Computed values

We ran HSE06 hybrid DFT on Tl2H2I3Br (Fmm2, no. 42) (-0.5% biaxial strain in the (001) plane) (remark: without LO-TO splitting) and found that its highest phonon wavenumber at q = 0 (without LO–TO splitting) is 1549 cm-1.

We ran DFT (PBEsol) on Mn2Ga2Ge (P-3m1, no. 164) and found that its transverse wave speed c_T in a polycrystalline solid is 2.869 km/s and its Debye characteristic temperature from elastic data is 391.7 K.

When Ti2V2Ru (R-3m, no. 166) is calculated with r²SCAN+rVV10, the electronic density of states near the Fermi level (within about 0.2 eV) is 1.116 states/eV per atom.

We ran r2SCAN meta-GGA on zinc telluride (P6422, no. 181) and found that its atomic volume is 25.9 A^3/atom. As measured, ZnTe (F-43m) has a volume of 28.22 Å³/atom (diffraction).

When SrNi2As2 (I4/mmm, no. 139) (+3% biaxial strain in the (100) plane) is calculated with optB88-vdW, the electronic density of states near the Fermi level (within about 0.2 eV) is 0.659 states/eV per atom, the energy relative to the unstrained structure is 13.16 meV per atom and the average in-plane stress (σ_xx + σ_yy)/2 (tensile > 0) is 3.531 GPa.

We ran DFT (PBEsol) on wurtzite magnesium telluride (remark: without LO-TO splitting) and found that its highest phonon wavenumber at q = 0 (without LO–TO splitting) is 261 cm-1.

When HfMoSi2C4 (P3m1, no. 156) (+1% biaxial strain in the (0001) plane) is calculated with DFT (PBEsol) (remark: without LO-TO splitting), the highest phonon wavenumber at q = 0 (without LO–TO splitting) is 873 cm-1.

We ran DFT-LDA on SiSn (Pnnm) and found that its enthalpy of formation is 0.13 eV per atom.

When Ba4Se2BrCl3 (Cm) is calculated with r²SCAN+SOC, the calculated band gap is 3.55 eV.

When ordered Ga2Te2.5Se0.5 (P1, no. 1) is calculated with r2SCAN meta-GGA, the atomic volume is 31.2 A^3/atom.

We ran r2SCAN meta-GGA on NaSrInF6 (P312, no. 149) (at 2.5 GPa) and found that its atomic volume is 15.2 A^3/atom.

We ran r2SCAN meta-GGA on ordered VGe0.25Sn0.75 (P-43m, no. 215) (remark: not the ground state) and found that its enthalpy of formation is 1.09 eV per atom.

When Cd6TeS4Se (Cm, no. 8) is calculated with HSE06 hybrid DFT, the enthalpy of formation is -0.74 eV per atom.

We ran DFT (PBEsol) on ordered Sr0.5Ca0.5O (P4/mmm, no. 123) and found that its enthalpy of formation is -2.90 eV per atom.

We ran r2SCAN meta-GGA on AgLaY (Cmcm, no. 63) and found that its electronic density of states near the Fermi level (within about 0.2 eV) is 0.985 states/eV per atom.

We ran DFT (PBEsol) on Sn3PbCl8 (Cm) and found that its atomic volume is 28.2 A^3/atom.

We ran r2SCAN meta-GGA on CaBeZnTe3 (P3m1, no. 156) and found that its enthalpy of formation is -0.76 eV per atom.

When Pb2TeCl2 (C2/m, no. 12) is calculated with HSE06 hybrid DFT, the calculated band gap is 2.40 eV.

When Ga3Al2P5 (Imm2) is calculated with r2SCAN meta-GGA (remark: without LO-TO splitting), the highest phonon wavenumber at q = 0 (without LO–TO splitting) is 451 cm-1.

When Pt3Pd5 (R-3m, no. 166) is calculated with DFT (PBEsol), the electronic density of states near the Fermi level (within about 0.2 eV) is 2.005 states/eV per atom, the isotropic shear modulus μ (Hill approximation) is 67.27 GPa, the Young's modulus (Voigt–Reuss–Hill average) is 184.4 GPa, the C11 is 347.8 GPa, the C12 is 194.2 GPa and the C13 is 175.4 GPa.

When HfRu2Si2 (I4/mmm, no. 139) is calculated with PET-OMat-S (machine-learned potential) (remark: without LO-TO splitting), the highest phonon wavenumber at q = 0 (without LO–TO splitting) is 495 cm-1.

When ZrPtSSe3 (P3m1, no. 156) (+2.25% biaxial strain in the (0001) plane, other dimensions held) is calculated with rVV10, the energy relative to the unstrained structure is 11.43 meV per atom and the average in-plane stress (σ_xx + σ_yy)/2 (tensile > 0) is 3.335 GPa.

When Cs2SrMgBr6 (Fm-3m, no. 225) is calculated with HSE06 hybrid DFT (remark: without LO-TO splitting), the highest phonon wavenumber at q = 0 (without LO–TO splitting) is 215 cm-1.

We ran r2SCAN meta-GGA on PtZn3 (Pmm2, no. 25) and found that its ρ is 11.53 g/cm3, its mean NN distance is 2.666 Å, its cell length a is 2.800 Å, its b-axis lattice constant is 4.323 Å, its c lattice constant is 4.655 Å and its Zn-site bond length averaged over the 12 nearest neighbours is 2.712 Å.